Crystal	Symmetry	Theory	Volume per atom [Å³ per atom]	observed
spinel manganese(IV) oxide	-	B3LYP	11.1	MnO2 (P42/mnm): volume 9.26 Å³/atom (diffraction)
ScAl3CO4	R3m	r2SCAN	10.4	-
CuFeF6	R-3	PBE	13.6	-
calcium monoaluminate	C2/c	r2SCAN	10.8	CaAl2O4 (P21/c): volume 12.76 Å³/atom (diffraction)